{"compound": "ZrPbK2Se4", "space_group": "P2/m, #10", "system": "neutral vacant Pb site, supercell size: 32 atoms, reference: pure elements", "method": "MACE-MPA-0 (machine-learned potential)", "formation energy [eV]": 1.95}
{"compound": "rock-salt lanthanum arsenide", "method": "HSE06", "remark": "doubtful: the k-points may have missed a band edge, or a crossing of bands", "calculated band gap [eV]": 0.18}
{"compound": "Sr2WAgO6", "space_group": "C2/m", "system": "neutral Sr vacancy, 30-atom cell, from the pure elements", "method": "HSE06", "remark": "doubtful: it includes the strain energy of another functional's geometry", "formation energy [eV]": 7.58}
{"compound": "B19 PdTi", "method": "PET-OMAD-S (machine-learned potential)", "volume [Å³/atom]": 15.0, "measured": "PdTi (Pm-3m): volume = 16.08 Å³/atom (diffraction)"}
{"compound": "germanium", "method": "GFN1-xTB (tight binding)", "volume [Å³/atom]": 24.4, "measured": "volume = 22.63 Å³/atom (diffraction)"}
{"compound": "AlIn2Sc4N7", "space_group": "C2/m, #12", "system": "Ti substituting for Sc (site 2 of 2), 1-in-8 replacement", "method": "r2SCAN", "calculated widest gap near the Fermi level [eV]": 1.129, "calculated gap between filled and empty levels [eV]": 0.000}
{"compound": "Al4Au3Sr2Sb", "space_group": "P-4m2, #115", "system": "neutral H interstitial defect, 30-atom host supercell", "method": "PBEsol", "largest shift of a host atom [Å]": 0.113}
{"compound": "Ag4Ni5CoRh2", "space_group": "P1, #1", "method": "HSE06", "remark": "doubtful: it includes the strain energy of another functional's geometry", "energy of mixing from RhCo3Ag2 and RhNi3Ag2 in the Cm structure [meV/atom]": -2.814}
{"compound": "Pb6AuNi3", "space_group": "C2/m, #12", "method": "PBEsol+DMFT", "largest lasting moment of a d shell in the paramagnet [μB]": 0.065, "largest instantaneous moment of a d shell [μB]": 0.964, "mass enhancement of the quasiparticles": 1.209}
{"compound": "ZnLiRbO2 (110) surface", "space_group": "C2/m, #12", "system": "thickness t = 12.7 Å", "method": "HSE06", "electron affinity [eV]": 1.17}
{"compound": "Ti2Pt", "system": "(100) film, about 8 Å thick, with Cu for the outermost Pt", "method": "HSE06", "calculated band gap [eV]": 0.00}
{"compound": "LiAgAl2Se4", "space_group": "I-4", "system": "neutral Se vacancy, 32-atom cell", "method": "HSE06", "calculated widest gap near the Fermi level [eV]": 3.001, "calculated gap between filled and empty levels [eV]": 3.001}
{"compound": "Bi2Ge3O9", "space_group": "P63/m", "method": "HISS", "calculated widest gap near the Fermi level [eV]": 5.512, "calculated gap between filled and empty levels [eV]": 5.512}
{"compound": "Rb2CdO2", "space_group": "Pbcn", "system": "(010) surface, 9.5 Å film", "method": "HSEsol", "calculated smallest direct gap [eV]": 1.976}
{"compound": "wolframite-type magnesium tungstate", "space_group": "P2/c, #13", "system": "Cd substituting for W, 1-in-4 replacement", "method": "HSE06", "remark": "doubtful: it includes the strain energy of another functional's geometry", "substitution energy [eV]": 12.83}
{"compound": "Ti3C2Si", "space_group": "P63/mmc", "system": "Mo substituting for Si, 1 in 8", "method": "SCAN+rVV10", "density of states within about 0.4 eV of the Fermi level [states/eV per atom]": 0.339}
{"compound": "Pb2MgSe3 (10-10) surface", "space_group": "P-3m1, #164", "system": "thickness t = 7.2 Å", "method": "HSE06", "electron affinity [eV]": 3.57}
{"compound": "Ti7TaN4", "space_group": "Imma, #74", "system": "intermediate pair", "method": "PET-OMat-S (machine-learned potential)", "interaction energy of the pair (negative for attraction) [eV]": 0.007}
{"compound": "Ga3NiCo2 (110) surface", "space_group": "P4/mmm, #123", "system": "thickness t = 7.9 Å", "method": "r2SCAN", "mean distance to the nearest neighbour [Å]": 2.446, "distance between the film's outermost nuclei [Å]": 6.223, "shortest distance between two atoms [Å]": 2.398}
{"compound": "Sn4Cu5Au", "space_group": "P1, #1", "system": "neutral vacant Cu site (next to 2 Au, 3 Cu and 5 Sn), 30-atom host supercell", "method": "r²SCAN+SOC", "density of states within about 0.4 eV of the Fermi level [states/eV per atom]": 0.324}
{"compound": "VAg2KO4", "space_group": "I-42m, #121", "method": "r2SCAN", "hole mass (harmonic mean over directions) [m_e]": 1.087}
{"compound": "PdCo", "space_group": "P-6m2, #187", "method": "TASK", "density of states within about 0.4 eV of the Fermi level [states/eV per atom]": 0.870, "spin polarisation near the Fermi level [%]": -73.83, "largest spin moment on one atom [μB]": 2.105, "measured": "PdCo (phase not stated): ordered moment = 2 μB (for Co, neutron diffraction)"}
{"compound": "BaRh2SnAs", "space_group": "I4mm", "method": "PBEsol", "density of states within about 0.4 eV of the Fermi level [states/eV per atom]": 0.497}
{"compound": "UCrO4", "space_group": "P21/c", "system": "(001) surface, 5.3 Å film", "method": "HSE06", "remark": "doubtful: it includes the strain energy of another functional's geometry", "surface energy [J/m2]": 1.04}
{"compound": "Hf5C4N (100) surface", "space_group": "I4/m, #87", "system": "thickness t = 10.9 Å", "method": "HSE03", "calculated band gap [eV]": 0.00}
{"compound": "ordered Ba0.5Sr0.5Te (11-20) surface", "space_group": "R-3m, #166", "system": "thickness t = 9.6 Å", "method": "r²SCAN+D3(BJ)", "ionization energy [eV]": 4.28}
{"compound": "La2WO6", "space_group": "P21/c", "system": "neutral La vacancy, 36-atom cell", "method": "PBEsol", "largest spin moment on one atom [μB]": 0.548}
{"compound": "cobalt monoboride", "space_group": "Cmcm, #63", "method": "PET-OMat-S (machine-learned potential)", "shear modulus (Hill average) [GPa]": 139.6, "Young's modulus (Hill average) [GPa]": 360.3, "Poisson's ratio (Hill average)": 0.291, "longitudinal speed of sound in a polycrystal [km/s]": 7.991, "transverse speed of sound in a polycrystal [km/s]": 4.340, "elastic Debye temperature [K]": 726.4, "measured": "CoB (Pnma): Debye temperature = 696 K (calorimetric, low-temperature specific heat)"}
{"compound": "corundum-type titanium(III) oxide", "space_group": "R-3c, #167", "system": "Re substituting for Ti, 1-in-16 replacement", "method": "PBEsol", "density of states within about 0.4 eV of the Fermi level [states/eV per atom]": 0.515}
{"compound": "MgLaSb2", "space_group": "P4/nmm", "system": "neutral Sb vacancy (4-fold site), 32-atom cell, from the pure elements", "method": "HSE06", "remark": "doubtful: it includes the strain energy of another functional's geometry", "formation energy [eV]": 2.90}
{"compound": "Rh9TaPu2", "space_group": "P-3m1, #164", "method": "PBEsol", "remark": "doubtful: a missing or small moment may come from starting with too little spin, or none", "volume [Å³/atom]": 14.9}
{"compound": "Mo2Pb3CaO10", "space_group": "Pmm2, #25", "method": "r²SCAN+rVV10", "median energy of the optical transitions [eV]": 6.593}